DFT results

ordered Sn$_{0.5}$Ge$_{0.25}$Si$_{0.25}$ (Pmm2) by r²SCAN+D3(BJ) -> mean atomic volume 27.6 A^3/atom
ZrO2 (Pa-3), at 8 GPa by PBE -> mean atomic volume 11.5 A^3/atom [experiment: ZrO2 (P21/c) at ambient pressure: volume 11.88 Å³/atom (diffraction)]